Within DFT (r2SCAN), Sn substituting for Sb in CdAlSbSe [R3m] (1 in 16) is found to have an a-axis lattice constant of 4.343 Å, a unit-cell parameter c of 21.33 Å, a mean dopant–neighbour distance over the 4 closest atoms of 2.666 Å and a per-atom volume change ΔV/V_0 of 0.113 %.
A selenium substitutional on tellurium (site 3 of 4) in GeBi4Te7 [No. 164] (14.3% Se doping) was studied in r2SCAN+rVV10, where its a-axis lattice constant equals 4.327 Å, its unit-cell parameter c equals 24.09 Å, its mean dopant–neighbour distance over the 3 closest atoms equals 2.893 Å and its per-atom volume change ΔV/V_0 equals -2.725 %.
Sb substituting for Ge in SnGeO4 [I41md] (25% Sb) was studied in DFT (r2SCAN), where its a-axis lattice constant equals 6.593 Å, its unit-cell parameter c equals 6.208 Å, its mean dopant–neighbour distance over the 6 closest atoms equals 2.026 Å and its per-atom volume change ΔV/V_0 equals 4.966 %.
Se substituting for O in Zr3O [R-3c] (1 in 8) was studied in DFT (r2SCAN), where its a-axis lattice constant equals 5.705 Å, its unit-cell parameter c equals 15.88 Å, its mean dopant–neighbour distance over the 6 closest atoms equals 2.537 Å and its per-atom volume change ΔV/V_0 equals 3.613 %.
Within DFT (r2SCAN), Hf2MoPd [P4/mmm] is found to have an a-axis lattice constant of 3.323 Å, a unit-cell parameter c of 6.544 Å, a ρ_calc of 12.85 g cm⁻³, an average distance from each atom to its closest neighbor of 2.847 Å and a minimum nearest-neighbour distance of 2.831 Å.
Ge6SSe3Te2 [No. 1] was studied in DFT (PBEsol), where its a-axis lattice constant equals 4.073 Å, its cell length b equals 7.937 Å and its unit-cell parameter c equals 8.928 Å.
CaIr2B2 [No. 70] was studied in DFT (r2SCAN), where its a-axis lattice constant equals 5.948 Å, its cell length b equals 9.243 Å, its unit-cell parameter c equals 10.66 Å, its ρ_calc equals 10.12 g cm⁻³, its average distance from each atom to its closest neighbor equals 2.252 Å and its minimum nearest-neighbour distance equals 2.070 Å. In experiments on CaIr2B2 (Fddd), a = 5.877, b = 9.257, c = 10.727 Å (diffraction, on the paper's own axes).
CaP2N4 [Cc] was studied in hybrid DFT (HSE06), where its a-axis lattice constant equals 6.927 Å, its cell length b equals 11.53 Å and its unit-cell parameter c equals 5.324 Å.